Within PBE+D4, Hg2BiCl [R3m] (at 1 GPa) is found to have a V/N of 30.9 Å^3/atom. Within PBE+U, Cr3Mg2O8 [P63mc] is found to have a V/N of 10.8 Å^3/atom. CuAu-ordered Ga2SbAs [P-4m2] was studied in DFT (PBEsol), where its V/N equals 26.2 Å^3/atom. CdMgS2 [I-42d] was studied in DFT (LDA), where its V/N equals 22.8 Å^3/atom. Within PET-MAD-S 1.6 (machine-learned potential), CdCu6Cl8 [Fm-3m] is found to have a V/N of 17.7 Å^3/atom. TaSi3C2Ge2 [P3m1] (at 6 GPa) was studied in GFN1-xTB (tight binding), where its V/N equals 14.3 Å^3/atom. KRbCl2 [P4/mmm] (uniaxial strain ∥ [100]: +0.5%) was studied in DFT (r2SCAN), where its V/N equals 33.9 Å^3/atom. As measured, SbIn (F-43m) has a volume of 33.85 Å³/atom (diffraction). Within PET-OMAD-S (machine-learned potential), SbIn [C2/m] is found to have a V/N of 26.2 Å^3/atom.